Compound, Space group, System, experiment, Theory, Remark, Result
α-Sr3P2O8, -, "neutral missing P atom (VP), pure-element reservoirs, 52-atom supercell", -, PBEsol+D3, doubtful: it includes the strain energy of another functional's geometry, formation energy 12.54 eV
K6Au2Si3Ge5, Pm, -, -, r2SCAN, -, mean atomic volume 29.9 Å3/atom
BaCaAl8, Cmmm, -, -, MACE-MPA-0 (machine-learned potential), -, formation energy from the elements -0.21 eV per atom
monoclinic ZrO2, P21/c, -, band gap = 5.5 eV, HSE06@PBE, -, calculated band gap E_g 5.57 eV
InGa3Se3S, P3m1, "neutral interstitial H (H(i)), pure-element reservoirs, 32-atom supercell", -, PET-OMat-S+D3(BJ) (machine-learned potential), -, formation energy 0.81 eV
Mg2CdZnO4, Pm, -, -, PBEsol, -, average distance d_avg from O to the 4 nearest atoms 2.035 Å
MnCr2O4, F-43m, "neutral O vacancy (site 2 of 2), 28-atom cell", -, AM05, -, net magnetic moment of the simulation cell (spin only) 24 μ_B; largest local magnetic moment (spin contribution) 4.413 μ_B
Cs4SnGeI7Cl5, P1, -, -, PBEsol, -, electron effective mass 0.39 m₀
HfS3 (hafnium trisulphide), -, "S-site As (AsS) (4-fold site) in a sheet, with 16.7% arsenic", -, SCAN, doubtful, electron work function 5.58 eV
(001) Ta2NbSi6 surface, C222, film thickness 19.7 Å, -, PBE, -, electron work function 4.34 eV
Nb3VO8, C222, -, -, PBE, -, density of states within about 0.4 eV of the Fermi energy 0.315 states/eV per atom
SnGeSi4, Imm2, "(010) surface, 8.0 Å film, hydrogen-capped", -, LDA, doubtful: it includes the strain energy of another functional's geometry, E_surf with the bulk solid and H2 molecules as reference states 0.034 J/m2
AuAgSb, P4/nmm, -, -, LDA, -, density of states within about 0.4 eV of the Fermi energy 0.300 states/eV per atom
(11-20) AlBN2 surface, P3m1, film thickness 8.6 Å, -, PBE, -, electron affinity (EA) 2.43 eV
PtAu, P4/mmm, -, -, EAM (force field), -, mean atomic volume 17.0 Å3/atom
Si2GeSn, Pmm2, "neutral antisite Ge on the Sn sublattice (GeSn), 32-atom supercell at -2.4% (001) epitaxial strain, {001} in tetragonal indexing", -, PBE, -, "avg. 1NN radial relaxation around the defect (+ outward, − inward) -0.134 Å; largest displacement of a host atom 0.137 Å"